Simulation summary

LuCrO3 [Pnma], at 9 GPa / PBEsol (remark: not the ground state) / length of lattice vector a 5.448 Å / unit-cell edge length b 7.317 Å / lattice parameter c 5.042 Å / crystallographic density D_x 9.086 g cm⁻³ / mean distance to the closest neighbouring atom 1.985 Å / largest Lu–ligand distance in the first coordination shell 2.570 Å [lab value: LuCrO3 (orthorhombic perovskite (GdFeO3 type), Pnma): a = 5.502, b = 7.481, c = 5.179 Å (295 K, Pnma setting, neutron powder diffraction, on the paper's own axes)]
monoclinic AlNbO4 [C2/m], +3% biaxial strain in the (100) plane / PBE / length of lattice vector a 12.02 Å / unit-cell edge length b 3.909 Å / lattice parameter c 6.738 Å / crystallographic density D_x 4.067 g cm⁻³ / mean distance to the closest neighbouring atom 1.879 Å / shortest center-to-vertex distance in the Al coordination polyhedron 1.861 Å [lab value: AlNbO4 (C2/m): a = 12.156, b = 3.735, c = 6.489 Å (X-ray powder diffraction, on the paper's own axes)]